SnMo3S8 in P-6m2 by PBE+D3(BJ) => formation energy per atom -0.73 eV per atom
Cd2Al3GaS8 in C2, biaxial ε_∥ = +3%, (010) plane by DFT-r2SCAN (remark: doubtful) => hole eff. mass (directional harmonic avg.) 0.984 mₑ
Hf3TiO8 in C222 by DFT-HSE06 => theoretical band gap 4.67 eV
AgTaP2 in R-3m by DFT-PBEsol => D(E) averaged from about 0.2 eV below to about 0.2 eV above E_F 0.350 states/eV per atom, mean carrier speed at the Fermi energy 3.972 10⁵ m/s
Ti5SiN8 in F-43m by DFT-PBE => hole eff. mass (directional harmonic avg.) 0.619 mₑ
NaCl-type thallium bromide, fixed TlI cell by DFT-PBE => electron band mass 0.40 mₑ; vs measured: unstrained TlBr (cubic, Pm-3m): electron mass 0.5 m_e (polaron)
GeSi3O8 in Pmmm, under +1.5% shear between [001] and [100] by HSE06@PBE => theoretical band gap 5.97 eV
K2NaCl3 in P-3m1, biaxially strained by +2.4% in the (0001) plane, cell otherwise fixed by DFT-PBE => ⟨σ_∥⟩ (tension positive) 0.904 GPa
Mn3Fe5 in Cmm2, at 12 GPa by DFT-PBEsol => total magnetic moment per atom 1.51 Bohr magnetons per atom
SnGeSi in Cm, biaxial ε_∥ = +0.8%, (100) plane by DFT-PBE => length of lattice vector a 15.61 Å, b-axis lattice constant 4.199 Å, lattice parameter c 10.16 Å, density 4.556 g/cc, average nearest-neighbor distance 2.524 Å, distance from tin to the closest atom in its first coordination shell 2.592 Å
Sr2TiPbO6 in Fm-3m by WC => theoretical band gap 1.62 eV
Ba2SnTiO6 in P4/mmm, -1.5% biaxial strain in the (110) plane by DFT-PBEsol => lattice strain perpendicular to the (110) planes 1.054 %
B2 AgSc by PET-OMat-S (machine-learned potential) => bulk modulus B 77 GPa
SnS2 in Fd-3m by DFT-r2SCAN (remark: doubtful: it includes the strain energy of another functional's geometry) => structural energy difference relative to the P63mc form -2.89 meV per atom
Sr2ScNbO6 in I4/m, +3% uniaxial strain parallel to [100] by WC => theoretical E_g^dir 2.858 eV
Y2C2IBr, 2D sheet by DFT-r2SCAN (remark: doubtful) => work function φ 4.55 eV
Se in P3121, +3% shear strain between [11-20] and [1-100] by PET-OMat-S+D3(BJ) (machine-learned potential) => strain energy 0.829 meV per atom, shear stress 0.354 GPa
Cs4ZrSnI12 in R-3m, biaxial ε_∥ = +2.25%, (11-20) plane by rev-vdW-DF2 => hole eff. mass (directional harmonic avg.) 1.035 mₑ
Cu4As2S in P4/mmm by optB88-vdW => D(E) averaged from about 0.2 eV below to about 0.2 eV above E_F 0.538 states/eV per atom
GeBiGaTe4, 2D sheet, fixed GeBiSbTe4 cell by DFT-PBEsol (remark: doubtful) => work function φ 4.55 eV
Fe3Se4 (triiron tetraselenide) in C2/m, biaxial ε_∥ = -0.8%, (010) plane by DFT-PBEsol => atomic volume 15.3 Å³ per atom; vs measured: unstrained Fe3Se4 (C2/m): volume 17.70 Å³/atom (diffraction)
In4SeS3 in P-6m2 by revPBE+D3(BJ) (remark: doubtful: it includes the strain energy of another functional's geometry) => relative energy E_rel (reference: P3m1 ordering) 0.069 meV per atom
CsPbBrCl2 perovskite in P4/mmm by GW (G₀W₀@PBE) => theoretical band gap 2.71 eV; vs measured: CsPbBrCl2 (alloy, Pnma): band gap 2.88 eV
Au2CuAl in I-4m2 by EAM (force field) => lowest zone-center optical phonon frequency (negative if imaginary) 94.75 cm-1
Pd2Na in P63/mmc, biaxial ε_∥ = -2.4%, (0001) plane by DFT-PBE => lattice strain perpendicular to the (0001) planes 1.585 %
Ga4Se3Te3 in C2 by PET-OMAD-S (machine-learned potential) => formation energy per atom -0.37 eV per atom
cubic lanthanum aluminate, biaxial ε_∥ = +0.5%, (001) plane by DFT-PBEsol => atomic volume 10.8 Å³ per atom; vs measured: unstrained LaAlO3 (Pm-3m): volume 11.08 Å³/atom (diffraction)
GaAl2B2N5 in R3m, R3m ordering, 12% unlike pairs by SevenNet-l3i5 (machine-learned potential) => ΔE relative to the R3m ordered structure (25% unlike pairs) -0.850 meV per atom
Ba2ZrHfO6 in P4/mmm by optB88-vdW => theoretical E_g^dir 3.446 eV
SnSSe, 2D sheet, fixed PtSSe cell by DFT-PBEsol (remark: doubtful) => E_vac − E_CBM 5.23 eV
CoP4 (cobalt tetraphosphide) in Immm, P = 3 GPa by DFT-PBEsol => maximum first-shell bond length around cobalt 2.308 Å, volume change -5.762 %
AlPSe4 in I222, on the lattice of AlPS4 by PBE+D3(BJ) => average nearest-neighbor distance 2.255 Å, average distance from the Se site to its 2 nearest neighbors 2.305 Å